Simulation summary

crystal & symmetry & system & method & remark & result & measured \\
\hline
AlW₃Ta₄ & Pmmm, no. 47 & - & r²SCAN & - & ρ(300 K) 21.5 μΩ·cm & - \\
SnAg₂MgS₄ & I4̄, no. 82 & - & r²SCAN & - & volume 23.9 Å3/atom & - \\
MoPd4 & R-3m & -0.75% biaxial strain in the (0001) plane & TM & - & volume 14.7 Å3/atom & - \\
Zn₃Hg₂S₂Se₃ & R3m, no. 160 & - & PET-OMat-S (machine-learned potential) & - & VRH shear modulus G 21.65 GPa; Young's modulus E in the Hill approximation 57.10 GPa; elastic constant C11 83.44 GPa; elastic constant C12 36.00 GPa; elastic constant C13 33.81 GPa; elastic constant C33 99.49 GPa & - \\
AlZnTa & P4/nmm, no. 129 & on the lattice of TaAuAl & rMS-RPBEl & - & mean density of states in a window of roughly ±0.2 eV centred on E_F 0.490 states/eV per atom & - \\
Sr2IrH5 & I4mm & - & SCAN & - & computed smallest direct gap 0.754 eV & - \\
delafossite AgAlO2 & R-3m & -0.75% uniaxial strain along [1-100] & r²SCAN & - & c lattice constant 18.39 Å; density ρ 6.328 g/cc; average nearest-neighbor distance ⟨d_NN⟩ 1.957 Å; distance from oxygen to the closest atom in its first coordination shell 1.907 Å; maximum first-shell O–neighbour separation r_max 2.110 Å; ⟨ε_⊥⟩ 0.137 % & unstrained AgAlO2 (3-layer polytype, R-3m): a = 2.887, c = 18.316 Å (powder XRD) \\
MgZn5S4Te2 & Cm & - & PBEsol & doubtful & ε_s 9.7 & - \\
TaZrTiS₆ & P3m1, no. 156 & - & r²SCAN+D3(BJ) & - & elastic constant C33 45.92 GPa; elastic constant C44 13.64 GPa; Poisson's ratio (Hill) 0.215 & - \\
Na2ScO6Br & R-3 & on the lattice of Na2ScO6I & HSE06 & - & average nearest-neighbor distance ⟨d_NN⟩ 1.953 Å; mean distance between the bromine site and the 6 closest atoms 1.782 Å & - \\
Sc₃N₂ & P3̄m1, no. 164 & - & PET-OMat-S (machine-learned potential) & - & E_form -1.60 eV/atom & - \\
LiAgLuBiTe4 & P2/m & - & MS2 & doubtful: it includes the strain energy of another functional's geometry & mixing energy relative to Li₂LuBiTe₄ and Ag₂LuBiTe₄ in the P2/m structure -20.47 meV per atom & - \\
Sc₂MgB₆ & P6/mmm, no. 191 & - & PET-MAD-S 1.6 (machine-learned potential) & without LO-TO splitting & ω_max(Γ) 688 cm⁻¹ & - \\
SnAgAu & P4/nmm, no. 129 & - & PBEsol & - & out-of-plane (c-axis) ρλ product 12.32 10⁻¹⁶ Ω m² & - \\
Ti₅TaC₃ & P31m, no. 157 & - & GFN1-xTB (tight binding) & - & volume 11.8 Å3/atom & - \\
ZnFeY₂C & P4/mmm, no. 123 & +3.6% uniaxial strain along [110], other dimensions held & r²SCAN & - & average nearest-neighbor distance ⟨d_NN⟩ 2.358 Å; distance from iron to the closest atom in its first coordination shell 1.818 Å; maximum first-shell Fe–neighbour separation r_max 1.818 Å & - \\
W₂Pd₂TiHf & Imm2, no. 44 & - & HSE06 & - & mean density of states in a window of roughly ±0.2 eV centred on E_F 0.527 states/eV per atom & - \\
AlCuAu & P3m1, no. 156 & on the lattice of AuCuZn & HSE06 & - & mean density of states in a window of roughly ±0.2 eV centred on E_F 0.206 states/eV per atom; mean Fermi velocity ⟨v_F⟩ 11.94 10⁵ m/s & - \\
ZnCuScMg & F4̄3m, no. 216 & - & SCAN & - & mean density of states in a window of roughly ±0.2 eV centred on E_F 0.504 states/eV per atom; mean Fermi velocity ⟨v_F⟩ 5.791 10⁵ m/s & - \\
LiBa4AgC2O10 & I-42m & - & r²SCAN+D3(BJ) & doubtful & hole effective mass (harmonic mean over directions) 1.985 m0 & - \\
La2YRu3Si6 & C2/m & - & r²SCAN & - & density ρ 6.160 g/cc; average nearest-neighbor distance ⟨d_NN⟩ 2.588 Å; unit-cell edge length a 7.062 Å; lattice constant b 12.22 Å; c lattice constant 5.741 Å; ∠(a, c) of the conventional cell 114.2 ° & - \\
Nb₂Ta₂CN & P3m1, no. 156 & -1% biaxial strain in the (11-20) plane & HSE06 & - & volume 13.4 Å3/atom & - \\
corundum-type V2O3 & R-3c & +2.4% uniaxial strain along [0001], other dimensions held & r²SCAN & - & mean density of states in a window of roughly ±0.2 eV centred on E_F 0.473 states/eV per atom; maximum site-projected spin moment 1.672 Bohr magnetons; energy difference ΔE with respect to the unstrained lattice 6.181 meV per atom; uniaxial stress (tension positive) 8.449 GPa & unstrained V2O3 (R-3c): ordered moment 1.2 μB (for V) \\
Zn₃MgSe₂STe & Pm, no. 6 & - & DD-r²SCANH & - & computed electronic band gap 2.57 eV & - \\